Computed values

formula  space group  case  functional  remark  result  experimental value
tetragonal Li6OsN4 (lithium osmium nitride)  P42/nmc, #137  -  r2SCAN  -  largest local moment 0.63 μB; magnetisation μ0M 0.00 T; energy of the lowest non-ferromagnetic order relative to the ferromagnetic state -13 meV per magnetic atom  -
tetragonal AgGa2AsSe2  I-4m2, #119  -  HSE06  -  calculated Eg (direct) 0.92 eV  -
CeFe2H6  Cmmm  (031) surface  r2SCAN  -  surface energy 1.0 J/m2  -
(20-1) monoclinic bis(pentafluorophenyl) telluride surface  P21, #4  -  r2SCAN+D4  perhaps lowered by a distortion  surface energy 0.1 J/m2  -
orthorhombic Cd2ZnTe2Se  Cmc21, #36  -  G0W0 from r2SCAN (with r2SCAN's spin-orbit coupling added)  -  calculated G0W0+SOC direct–fundamental gap difference 0.00 eV  -
triclinic Rb2Sb2Te5  P-1, #2  -  r2SCAN+rVV10  -  average volume per atom 40 Å³ per atom  -
tetragonal Th3Bi2N2 (thorium bismuth nitride)  I4/mmm, #139  -  r2SCAN  the magnetic order is undecided  magnetic moment per atom 0.0 Bohr magnetons per atom  -
orthorhombic BaPtAs2 (barium platinum arsenide)  Cmcm, #63  -  r2SCAN+rVV10  -  calculated density 8.64 g/cc; E_hull (compound itself excluded from the hull) 12 meV/atom; energy of cohesion 4.59 eV atom⁻¹; density of states at the Fermi energy 0.31 per eV per atom  -
tetragonal intermetallic CoZn3  I4/mmm, #139  -  r2SCAN  -  modulus of elasticity in shear 57 GPa; modulus of elasticity 150 GPa  -
rhombohedral LaCuO3  -  couplings: response, transition: Néel, kelvin: 300  r2SCAN linear response, Monte Carlo  -  Néel temperature from linear-response theory 719 K  -
α-potassium aluminum hydride  -  -  r2SCAN  -  magnetic moment per atom 0.0 Bohr magnetons per atom  -
monoclinic Th4Ni2C5 (thorium nickel carbide)  P2/m, #10  -  the RPA on the volume (on r2SCAN's orbitals)  -  RPA atomic volume 16.18 Å³ per atom  -
monoclinic Sb2TeSe2  C2/m, #12  -  AMSET (on r2SCAN's bands)  -  electron mobility (μe) of the cell's absorber 234.6 cm² V⁻¹ s⁻¹; hole drift mobility in the PV cell 115.8 cm² V⁻¹ s⁻¹  -
orthorhombic barium digermanate  Cmce, #64  -  HSE06  -  calculated Eg (direct) 3.98 eV  -
monoclinic Sr6Y2Al4O15 (strontium yttrium aluminum oxide)  P2/c, #13  -  r2SCAN  -  ΔEf -3.3 eV atom⁻¹  -
C54 titanium disilicide  -  -  revTPSS  -  ΔEf -0.7 eV atom⁻¹  formation enthalpy -170.9 kJ/mol (powder, high-temperature calorimetry)
cubic intermetallic CoIn2  Fm-3m, #225  -  r2SCAN  -  calculated density 7.96 g/cc; E_hull (compound itself excluded from the hull) 141 meV/atom; energy of cohesion 3.04 eV atom⁻¹; density of states at the Fermi energy 0.87 per eV per atom  CoIn2 (CuMg2 type, Fddd): density 8.68 g/cm³
monoclinic Na3BiO4 (sodium bismuth oxide)  P2/c, #13  (10-1) surface  r2SCAN  -  surface energy 0.6 J/m2  -
tetragonal Nb5Pd4As4 (niobium palladium arsenide)  I4/m, #87  -  r2SCAN  -  calculated density 9.39 g/cc; E_hull (compound itself excluded from the hull) 77 meV/atom; energy of cohesion 5.19 eV atom⁻¹; density of states at the Fermi energy 0.41 per eV per atom  -
(010) triclinic sodium tetratellurite surface  P-1, #2  -  r2SCAN  -  surface energy 0.2 J/m2  -
monoclinic Ti3SnO8 (titanium tin oxide)  P2, #3  -  r2SCAN  -  compression modulus 217 GPa  -
(310) B2 TiBe surface  -  -  r2SCAN  -  surface energy 2.8 J/m2  -
cubic LaRu4Sb12 (lanthanum ruthenium antimonide)  Im-3, #204  -  r2SCAN  -  calculated band gap Eg 0.0 eV  band gap 0 eV (filled skutterudite, a metal, no gap)
orthorhombic La3AlS6 (lanthanum aluminum sulfide)  Cmc21, #36  -  HSE06  -  calculated band gap Eg 3.1 eV  -
orthorhombic potassium manganate  Pnma, #62  -  r2SCAN+U  -  compression modulus 31 GPa  -
orthorhombic SrNi2P4 (strontium nickel phosphide)  Fddd, #70  -  r2SCAN  -  magnetic moment per atom 0.0 Bohr magnetons per atom  -
(110) B19 TiPd surface  -  -  r2SCAN  -  WF 4.0 eV  -
SbSiTe3  R-3  -  r2SCAN+rVV10  -  calculated density 5.46 g/cc; E_hull (compound itself excluded from the hull) -25 meV/atom; energy of cohesion 3.16 eV atom⁻¹  -
orthorhombic La4O4Se3  Amm2, #38  -  r2SCAN  -  ΔEf -3.1 eV atom⁻¹  -
Al2Te3  Cc  -  r2SCAN  -  compression modulus 26 GPa  -
cubic Rb2NaAsF6  Fm-3m, #225  -  r2SCAN  -  calculated density 3.96 g/cc; E_hull (compound itself excluded from the hull) 47 meV/atom; energy of cohesion 3.76 eV atom⁻¹  -
β-zirconium nitride chloride  -  start: r²SCAN  GW (G0W0 from r2SCAN)  -  calculated band gap Eg 3.1 eV  band gap 2.5 eV